DFT results

Formula & Space group & Case & Theory & Remark & Result & observed \\
\hline
tetragonal thallium indium diselenide & - & - & HSEsol & - & incompressibility 30 GPa & - \\
copper(I) azide & I4₁/a & on the r2SCAN structure & DFT-HSE06 & on the structure from r²SCAN, of the electrons alone, at long wavelengths & real part of the refractive index 2.11; Δn 0.795 & - \\
beryllium silicate & R3̄ & - & DFT-HSE06 & - & optical permittivity ε_opt 2.71 & - \\
stibnite antimony sulfide & - & - & DFT-PBE & - & ε(0) 56.4 & static permittivity 15 (in the basal plane) \\
β-K2SO4-type thallium(I) selenate & - & - & AM05 & it relaxed far from the starting structure & lattice parameter a 8.045 Å; lattice parameter b 5.871 Å; lattice parameter c 11.697 Å & a = 7.939, b = 6.084, c = 10.965 Å (diffraction, on the paper's own axes) \\
NiSbTi & F4̄3m & - & r2SCAN+D3 & in its own antiferromagnetic order & net magnetization 0.00 μB per atom & - \\
orthorhombic heptachromium tricarbide & - & - & r2SCAN+rVV10 & - & formation energy from the elements 0.04 eV/atom & formation enthalpy -149.2 kJ/mol (298 K, adiabatic oxygen combustion calorimetry) \\
cesium tin triiodide & Pnma & - & B3LYP & it relaxed far from the starting structure & calculated Eg 2.02 eV & - \\
C16 NiZr₂ & - & - & DFT-HSE06 & - & site-resolved spin magnetic moment of Ni 0.24 μ_B & - \\
tetragonal silver indium diselenide & - & on the r2SCAN+rVV10 structure & DFT-HSE06 & - & calculated Eg 0.93 eV & band gap 1.2 eV (chalcopyrite, direct) \\
corundum-type vanadium(III) oxide & R3̄c & - & rVV10 & - & isotropic shear modulus 93.8 GPa; E_iso 244 GPa; Poisson's ratio (polycrystalline average) 0.303; elastic stiffness constant C11 299 GPa; elastic stiffness constant C12 134 GPa; elastic stiffness constant C13 169 GPa & shear modulus 81.2 GPa (α-Al2O3 type (trigonal), single crystal, 298 K, Hill average, ultrasonic pulse), Poisson's ratio 0.294 (α-Al2O3 type (trigonal), single crystal, 298 K, Hill average, ultrasonic pulse), C11 265 GPa (high-temperature metallic phase, 298 K), C12 71 GPa (trigonal, single crystal, 293 K, ultrasonic), C13 150 GPa (high-temperature metallic phase, 273 K) \\
LiBO2 & P21/c & - & DFT-HSE06 & - & calculated Eg 7.10 eV & optical gap 7.56 eV (vacuum-UV transmission cutoff) \\
α-manganese sesquioxide & Pbca & - & revPBE & - & site-resolved spin magnetic moment of Mn 3.22 μ_B & ordered moment 3.5 μB (for Mn, 2 K, neutron powder diffraction) \\
pyrite cobalt disulfide & - & - & RPBE & - & V/N 14.4 Å^3/atom & volume 14.16 Å³/atom (295 K, diffraction) \\
Ru₃Sn₇ & Im3̄m & - & r2SCAN, corrected for spin-orbit coupling & - & formation energy from the elements -0.16 eV/atom & - \\
NaCl-type barium monoxide & - & - & RPBE & - & Γ-point TO mode frequency 48.3 1/cm & zone-centre TO phonon 146 cm⁻¹ \\